First-principles data

LAK gives cubic IrTi3 (space group Fm-3m, No. 225) (remark: doubtful: the cells may be in different spin or electronic states, so their differences needn't come from the stated change) a volume of 15.9 Å³/atom. Measurements on IrTi3 (Pm-3n) find a volume of 15.71 Å³/atom (diffraction).
GGA-PBEsol predicts that tetragonal GeMg2Sb4Si (space group I-4, No. 82) has a volume of 30.5 Å³/atom.
GGA-PBEsol predicts that tetragonal As2HfTi2Zr (space group I4mm, No. 107) (P = 2.5 GPa) has a volume of 16.7 Å³/atom.
PET-MAD-S 1.6+D3(BJ) (machine-learned potential) predicts that trigonal AlGaInN3 (space group P3m1, No. 156) (P = 10 GPa) has a volume of 11.7 Å³/atom.
PET-OMAD-S (machine-learned potential) predicts that hexagonal Al5C3N (space group P63mc, No. 186) (uniaxial strain ε = -0.5% along [11-20]) has a volume of 11.3 Å³/atom. When unstrained Al5C3N (P63mc) is measured, the volume is 11.22 Å³/atom (diffraction).
PET-OMat-S (machine-learned potential) gives rhombohedral molybdic oxide (MoO3) (space group R-3c, No. 167) a volume of 13.6 Å³/atom. When MoO3 (Pnma) is measured, the volume is 12.68 Å³/atom (diffraction).
vdW-DF3-opt1 predicts that L12 Pd3Sn ((110) plane strained biaxially by +1%) has a volume of 16.0 Å³/atom. In experiments on unstrained Pd3Sn (Pm-3m), the volume is 15.71 Å³/atom (diffraction).
GGA-PBEsol predicts that InGa2AlO6 (space group P1) has a volume of 10.4 Å³/atom.